Calculated properties

RhCoCr₆ (Pm3̄, cubic), 1 + 1 superlattice by MACE-MPA-0 (machine-learned potential) -> Θ_D (elastic) 461.2 K
wurtzite magnesium sulfide (P6₃mc, hexagonal) by GLLB-SC -> average electron effective mass 0.31 m0
AgCa₂O₃ (C2/m, monoclinic) by SevenNet-l3i5 (machine-learned potential) -> atomic volume 14.0 Å^3/atom
Co₂NbMg (Fm3̄m, cubic) by MACE-MPA-0 (machine-learned potential) -> atomic volume 13.9 Å^3/atom
USbAsO₆ (Cm, monoclinic), 1 + 1 superlattice by MACE-MPA-0+D3(BJ) (machine-learned potential) -> ΔH_f -2.24 eV/atom
rutile-type zirconium dioxide by HSE -> computed energy band gap 5.25 eV; vs measured: ZrO2 (P21/c): band gap 5.5 eV
Cu₂AuNiPt₂Fe₂ (P4̄m2, tetragonal), 2 + 2 superlattice by MS1 -> net magnetic moment μ 0.97 μB per atom
AlRe₂V₂W (Imm2, orthorhombic), 1 + 1 superlattice by HISS+SOC -> computed energy band gap 0.00 eV
ZnPbSeTe, free-standing 2D crystal by HSE06+D3 (remark: doubtful) -> conduction band minimum below the vacuum level 4.20 eV
Ba2CaIn2Sb4 (C2/m) by TPSS -> electronic density of states near the Fermi level (within about 0.4 eV) 0.228 states/eV per atom
U₂AsPS₂ (P4/nmm, tetragonal), 2 + 2 superlattice by GGA-PBEsol -> ΔH_f -1.16 eV/atom
Cu₃BaSi (P4/nmm, tetragonal) by r²SCAN -> electronic density of states near the Fermi level (within about 0.4 eV) 0.470 states/eV per atom
ZnAuPtPd (P4/mmm, tetragonal), 1 + 1 superlattice by r²SCAN -> electronic density of states near the Fermi level (within about 0.4 eV) 0.602 states/eV per atom
CoSeS (Pmn2₁, orthorhombic) by r²SCAN -> ΔH_f -0.40 eV/atom
GePoTe (P2₁/m, monoclinic) by rev-vdW-DF2 -> atomic volume 30.0 Å^3/atom
Ta₂Si (ditantalum silicide) (I4/mcm, tetragonal) by r²SCAN -> ΔH_f -0.61 eV/atom; vs measured: formation enthalpy -125.6 kJ/mol (298 K)
CoRuNiAl (P4/nmm), 1 + 1 superlattice by DFT-LDA (remark: doubtful: it includes the strain energy of another functional's geometry) -> ΔH_f -0.19 eV/atom
HfPtNi4 (F-43m) by GGA-PBEsol -> computed energy band gap 0.00 eV
Sc₃AsS₂ (Immm, orthorhombic) by PET-OMat-S (machine-learned potential) -> bulk modulus 93 GPa
MnCo3Ga2 (Cmmm) by GGA-PBEsol -> atomic volume 11.5 Å^3/atom
PtPdSe₄ (P2₁/c, monoclinic), 1 + 1 superlattice by PBEsol+DMFT -> largest paramagnetic-state d-shell local moment at long times 0.062 μ_B, largest instantaneous d-electron local moment 0.872 μ_B, quasiparticle mass renormalization 1.029
InCo₂Mg (P4/mmm, tetragonal) by MACE-MPA-0 (machine-learned potential) -> ΔH_f 0.11 eV/atom
AuCO₃ (R3̄c, rhombohedral) by SevenNet-l3i5 (machine-learned potential) -> atomic volume 12.7 Å^3/atom
Cu2As2SeS (P21/c), 2 + 2 superlattice by DFT-LDA -> electronic density of states near the Fermi level (within about 0.4 eV) 0.128 states/eV per atom
B1 lead(II) sulfide by GAM -> atomic volume 28.7 Å^3/atom; vs measured: volume 25.98 Å³/atom (200 K, diffraction)
Zn₂RbCsSbP (P3̄m1, trigonal), 2 + 2 superlattice by PET-OMat-S (machine-learned potential) -> bulk modulus 27 GPa
ZnMgC (F4̄3m, cubic), 1 + 1 superlattice by DFT-LDA -> average electron effective mass 0.32 m0
TaSi₂ (tantalum disilicide) (I4/mmm, tetragonal) by GGA-PBEsol -> electronic density of states near the Fermi level (within about 0.4 eV) 0.282 states/eV per atom
RhCoBaAsP (C222, orthorhombic), 2 + 2 superlattice by r²SCAN -> computed energy band gap 0.00 eV
PtPdSi (P4/nmm, tetragonal), 1 + 1 superlattice by r²SCAN -> atomic volume 15.4 Å^3/atom
NiFeRh₂Zr₈ (P42₁2, tetragonal), 2 + 2 superlattice by GGA-PBEsol -> ΔH_f -0.41 eV/atom
RbZnP (P63/mmc) by HSE -> atomic volume 26.6 Å^3/atom